At the r2SCAN level, CdO$_2$Sn (P2$_1$/m) shows an average volume per atom of 17.2 Å³/atom.
According to PBE, FeSi (Fm$\bar{3}$m) (remark: not the ground state) has an average volume per atom of 13.5 Å³/atom.
At the optB88-vdW level, Se (P3$_1$21) (uniaxially strained by -1% along [0001]) shows an average volume per atom of 26.9 Å³/atom. Experimentally, unstrained Se (P3121) has a volume of 26.10 Å³/atom (diffraction).
At the PET-OMat-S (machine-learned potential) level, GeS$_2$Sc$_2$Te$_2$ (Imm2) shows an average volume per atom of 25.3 Å³/atom.